crystal & symmetry & system & functional & result & lab value \\
\hline
calcite-type FeBO3 & R-3c & -2% uniaxial strain along [0001] & r²SCAN+rVV10 & net magnetic moment 0.00 μB per atom & - \\
CMg$_{2}$NSn$_{4}$ & P$\bar{3}$m1 & - & DFT (PBEsol) & formation energy 0.38 eV per atom & - \\
Ba$_{2}$Br$_{2}$S & R$\bar{3}$m & - & TASK & calculated smallest direct gap 5.053 eV & - \\
HfO$_{3}$Pb & I4/mcm & - & TASK & calculated smallest direct gap 3.703 eV & HfO3Pb (perovskite, Pbam): band gap 3.4 eV (optical measurement) \\